First-principles data

ZrNbCN [P4mm] (+1.5% uniaxial strain along [001]) was studied in r²SCAN (remark: doubtful), where its energy relative to the unstrained cell equals 4.433 meV/atom.
NaMgF3 [Cmcm] (started as Cmc21) was studied in PBEsol+D3, where its energy relative to the Pnma structure equals 25.62 meV/atom.
Within DFT-LDA, AgCu<sub>2</sub>Ti<sub>3</sub> [Pmmn, No. 59] is found to have a density of states within about 0.4 eV of the Fermi level of 0.587 states/eV per atom.
As measured, SnO2 (P42/mnm) has a band gap of 3.5 eV (n-type electrode). stannic oxide [P3<sub>1</sub>21, No. 152] was studied in mBJ, where its calculated smallest direct gap equals 3.608 eV.
Within DFT-LDA, Ge<sub>2</sub>In<sub>2</sub>O<sub>5</sub> [P-3m1, No. 164] is found to have a formation energy of -1.32 eV/atom.
Within PBE+U, CsMn<sub>2</sub>O<sub>3</sub>Rb [Pnma, No. 62] is found to have a volume of 24.4 Å³/atom.
CGe<sub>7</sub> [P3m1, No. 156] was studied in GGA-PBE, where its lowest optical phonon at the zone centre (negative if imaginary) equals 51.03 cm⁻¹.
Within revTPSS, LuO<sub>6</sub>Pb<sub>2</sub>Ta [P4/mmm, No. 123] is found to have a calculated smallest direct gap of 1.345 eV.
PtSTe [P-6m2, No. 187] (on the lattice of TaSTe) was studied in GGA-PBE, where its density of states within about 0.2 eV of the Fermi level equals 0.626 states/eV per atom.
ordered Zr<sub>0.5</sub>Ti<sub>0.5</sub>Ge [Pmmn, No. 59] (at 6 GPa) was studied in PET-OMat-S (machine-learned potential), where its volume equals 17.0 Å³/atom.
A two-dimensional crystal of manganese chloride was studied in GGA-PBE (remark: not the ground state), where its ionization energy equals 6.39 eV.
Mo<sub>3</sub>Ta [R-3m, No. 166] was studied in GGA-PBEsol, where its resistivity times mean free path, ρλ (in the basal plane) equals 9.125 10⁻¹⁶ Ω m² and its resistivity times mean free path, ρλ (along c) equals 7.630 10⁻¹⁶ Ω m².
Measurements on MgTiO3 (R-3) find a Debye temperature of 687 K (from elastic constants, from the density and sound velocities measured by Liebermann). LiNbO3-type MgTiO3 [R3c] was studied in r²SCAN+rVV10, where its elastic Debye temperature equals 743.0 K.
A two-dimensional crystal of indium monosulfide (+4.5% uniaxial strain along a shortest lattice vector) was studied in GGA-PBEsol, where its mean distance to the nearest neighbour equals 2.515 Å, its height between the outermost atoms equals 5.089 Å, its shortest distance from S to its first shell of neighbours equals 2.515 Å, its longest distance from S to its first shell of neighbours equals 2.541 Å and its transverse strain in the plane equals -1.399 %.
Within MACE-MPA-0 (machine-learned potential), ordered Al<sub>0.8</sub>In<sub>0.2</sub>N [R-3m, No. 166] is found to have a formation energy of -0.88 eV/atom.
ordered Mg<sub>0.25</sub>Cd<sub>0.25</sub>Zn<sub>0.5</sub>O [P3m1, No. 156] (+0.75% biaxial strain in the (0001) plane) was studied in MACE-MPA-0 (machine-learned potential), where its volume equals 13.5 Å³/atom.
Experiment gives Sc2O3 (Ia-3) a band gap of 5.7 eV. Within GLLB-SC, scandia [R3m, No. 160] is found to have a calculated band gap of 5.91 eV.
Within PET-MAD-S 1.6 (machine-learned potential), Cu<sub>2</sub>Hg<sub>3</sub>Pt<sub>3</sub> [P4mm, No. 99] (-0.5% biaxial strain in the (001) plane) is found to have a volume of 16.7 Å³/atom.
ordered In<sub>0.4</sub>Al<sub>0.6</sub>P<sub>0.6</sub>As<sub>0.4</sub> [R3m, No. 160] (+0.8% biaxial strain in the (0001) plane) was studied in GGA-PBEsol, where its lattice constant a equals 4.077 Å, its lattice constant c equals 49.21 Å, its density equals 3.891 g/cm³, its mean distance to the nearest neighbour equals 2.417 Å, its shortest distance from As to its first shell of neighbours equals 2.479 Å and its longest distance from As to its first shell of neighbours equals 2.631 Å.
In<sub>4</sub>NP<sub>2</sub>Sb [R3m, No. 160] was studied in MACE-MPA-0 (machine-learned potential), where its shear modulus (Hill average) equals 19.23 GPa, its Young's modulus (Hill average) equals 52.24 GPa, its elastic constant C11 equals 85.16 GPa, its elastic constant C12 equals 43.56 GPa, its elastic constant C13 equals 47.99 GPa and its elastic constant C33 equals 109.2 GPa.
Within GGA-PBEsol, LaLuSc2O6 [I-42m] is found to have a volume of 12.4 Å³/atom.
In experiments on unstrained CaCl2 (Pnnm), the band gap is 10.5 eV (single crystal, XPS and quantum yield). Within HSE06@PBE, orthorhombic CaCl2 [Pnnm] (+2.4% biaxial strain in the (010) plane, other dimensions held) is found to have a calculated band gap of 6.67 eV.
NaTl-type lithium aluminide (+0.75% biaxial strain in the (001) plane) was studied in revPBE (remark: without LO-TO splitting), where its highest zone-center phonon frequency equals 383 cm-1.
Within GGA-PBEsol, GeNiPtSi [Pmc2<sub>1</sub>, No. 26] (-0.5% biaxial strain in the (001) plane) is found to have a lattice constant a of 3.499 Å, a lattice constant b of 5.865 Å, a lattice constant c of 5.440 Å, a density of 10.55 g/cm³, a mean distance to the nearest neighbour of 2.338 Å and a shortest distance from Si to its first shell of neighbours of 2.326 Å.
Within GGA-PBE, LaNb<sub>2</sub>O<sub>8</sub>Y [C2, No. 5] (+1.12% shear strain between [001] and [010]) (remark: doubtful) is found to have a mean electron effective mass of 1.48 m_e.
As measured, SiO2 (amorphous) has an electron mass of 0.5 m_e (film, tunnelling effective mass, thermally grown thin oxide, Fowler-Nordheim tunnelling). Within GGA-PBEsol, orthorhombic tridymite (SiO2) [C2221] is found to have a mean electron effective mass of 0.54 m_e.
Within PBEsol+D3, CaZn3S4 [Amm2] (remark: doubtful) is found to have a hole mass (harmonic mean over directions) of 0.511 m_e.
In experiments on unstrained SiC (15R, R3m), the band gap is 3.0 eV (indirect). Within GGA-PBEsol, 15R-silicon carbide (-1% biaxial strain in the (0001) plane) is found to have a calculated band gap of 1.79 eV.
Within GGA-PBEsol, C<sub>2</sub>InMgMn<sub>6</sub> [Fm-3m, No. 225] (spins ferromagnetic) is found to have a calculated band gap of 0.00 eV.
ordered SnS<sub>1.5</sub>Se<sub>0.5</sub> [Imm2, No. 44] (+1.2% uniaxial strain along [100]) was studied in r²SCAN (remark: doubtful), where its hole mass (harmonic mean over directions) equals 0.756 m_e.
Mn2Cu3 [C2/m] was studied in GGA-PBEsol, where its net magnetic moment equals 1.29 μB/atom.
Within GGA-PBE, ordered Sn<sub>0.5</sub>Si<sub>0.5</sub>C [P-4m2, No. 115] is found to have a static dielectric constant of 12.5.